Simulation summary

1. (0 1 0)-oriented ordered Ge0.5Si0.5O2 surface (Pc), 7.1 Å thick film: HSE06@PBE ionization energy 9.39 eV
2. KF, (110) film, about 11 Å thick, with Na for the outermost K: DFT-PBE ionization energy 5.94 eV
3. stolzite (PbWO4), (0 0 1) surface plane, 11.9 Å thick film: rev-vdW-DF2 ionization energy 7.30 eV
4. rutile TiO2 (P42/mnm), (101) surface, 12.5 Å film: DFT-PBE ionization energy 6.60 eV; vs measured: TiO2 (P42/mnm): ionisation energy 7.36 eV (single crystal, (001) face, photoelectron spectroscopy)
5. (1 1 0)-oriented alpha-CuInSe2 surface, 8.2 Å thick film: PBE+D3 ionization energy 4.97 eV; vs measured: CuInSe2 (I-42d): ionisation energy 5.65 eV (single crystal, (011) face, photoelectron spectroscopy)
6. Nb2S5 (Pmmn), 2D sheet, number of layers: 2: rVV10 ionization energy 6.70 eV
7. zinc-blende CdSe (F-43m), (110) surface, 6.4 Å film: DFT-HSE06 ionization energy 6.17 eV; vs measured: CdSe (wurtzite, P63mc): ionisation energy 6.62 eV ((110) face, photothreshold)
8. (1 0 0)-oriented Ga2AlAsSb2 surface (Imm2), 8.6 Å thick film: HSE06@PBE ionization energy 4.99 eV
9. (11-20)-oriented AlBN2 surface (P3m1), 8.6 Å thick film: PBE0@PBE ionization energy 6.39 eV
10. β-Sn3N4 (P63/m), (0001) surface, 6.9 Å film: DFT-r2SCAN ionization energy 6.06 eV; vs measured: Sn3N4 (Fd-3m): ionisation energy 5.9 eV (film)
11. SnSiO4 (Cmmm), (010) surface, 13.0 Å film: DFT (LDA) ionization energy 7.80 eV
12. (0 1 0)-oriented ordered Cd0.5Zn0.5Te surface (Cm), 4.4 Å thick film: DFT-r2SCAN ionization energy 5.60 eV
13. (11-20)-oriented InAlNSb surface (P3m1), 5.8 Å thick film: DFT-r2SCAN ionization energy 4.78 eV
14. (1 0 0)-oriented ordered Mg0.5Zn0.5F2 surface (P-421m), 4.7 Å thick film: DFT-PBEsol ionization energy 8.56 eV
15. (10-10)-oriented PbSi5C6 surface (P31m), 14.4 Å thick film: HSE06@PBE ionization energy 6.38 eV
16. (10-10)-oriented B4 ZnO surface, 5.6 Å thick film: DFT-PBEsol ionization energy 5.89 eV; vs measured: ionisation energy 7.82 eV ((10-10) face)
17. YInN2 (P4/nmm), (100) surface, 6.9 Å film: DFT-PBEsol ionization energy 3.76 eV
18. (11-20)-oriented In2GaN3 surface (P3m1), 6.8 Å thick film: DFT-HSE06 ionization energy 5.99 eV
19. (11-20)-oriented ordered Ga0.5Al0.5N surface (P3m1), 4.7 Å thick film: PBE+D3(BJ) ionization energy 5.46 eV
20. PbFBr (P4/nmm), sheet, 1 layer: rev-vdW-DF2 ionization energy 7.32 eV
21. BaS2 (Cmmm), (100) surface, 8.6 Å film: HSE06@PBE ionization energy 4.06 eV
22. (1 0 0)-oriented HfO2 surface (Pca21), 7.8 Å thick film: HSEsol ionization energy 8.38 eV
23. ordered CrOBr0.25Cl0.75, 2D sheet: DFT-r2SCAN (remark: doubtful) ionization energy 6.26 eV
24. (1 0 0)-oriented ordered Sr0.5Ca0.5TiO3 surface (I-42m), 8.1 Å thick film: DFT-PBEsol ionization energy 6.21 eV
25. (0 0 1)-oriented c-Si surface, H-terminated 4.1 Å slab: DFT-PBE ionization energy 5.57 eV
26. MgSn2O3 (P21/m), (010) surface, 8.0 Å film: DFT (LDA) ionization energy 4.94 eV
27. (1 1 0)-oriented rock salt NaBr surface, 4.2 Å thick film: DFT-r2SCAN ionization energy 6.50 eV
28. Sb2SeTe2 (R3m), 2D sheet, 1L: PBE+D3 (remark: doubtful) ionization energy 4.86 eV
29. (0001)-oriented beta-Si3N4 surface, 5.8 Å thick film: DFT-PBE ionization energy 6.19 eV
30. (0 0 1)-oriented ordered Hf0.5Zr0.5O2 surface (P21/c), 5.4 Å thick film: HSE03 ionization energy 7.65 eV
31. TiGaCl6 (R3), 2D sheet, number of layers: 2: DFT-r2SCAN ionization energy 5.75 eV
32. (0 0 1)-oriented anatase-type SnO2 surface (I41/amd), 20.8 Å thick film: LAK ionization energy 6.67 eV; vs measured: SnO2 (P42/mnm): ionisation energy 8.6 eV